DFT (PBEsol) gives rhombohedral In7P3AsSb3 [No. 160] an atomic volume of 29.6 Å³ per atom.
PET-MAD-S 1.6 (machine-learned potential) predicts that tetragonal HfRu2P2 [No. 139] has an atomic volume of 14.4 Å³ per atom.
r2SCAN meta-GGA predicts that ilmenite-type zinc metasilicate [No. 148] (at p = 2.5 GPa) has an atomic volume of 8.9 Å³ per atom. Experiment gives ZnSiO3 (C2/c) at ambient pressure a volume of 11.05 Å³/atom (diffraction).
DFT-LDA gives trigonal Ga2NP [No. 156] an atomic volume of 15.1 Å³ per atom.
r2SCAN meta-GGA gives tetragonal In2SnS [No. 122] (ε_[110] = +0.75%, uniaxial) an atomic volume of 31.2 Å³ per atom.
HSE06 hybrid DFT predicts that WC-type molybdenum monocarbide (biaxially strained by +1% in the (0001) plane) has an atomic volume of 10.3 Å³ per atom.
PET-OMAD-S (machine-learned potential) predicts that fcc iridium [No. 225] (ε_[111] = -2.25%, uniaxial) has an atomic volume of 13.9 Å³ per atom. When unstrained Ir (Fm-3m) is measured, the volume is 14.15 Å³/atom (diffraction).
PET-OMat-S (machine-learned potential) gives La2CuZnAl6 [P4mm] an atomic volume of 20.1 Å³ per atom.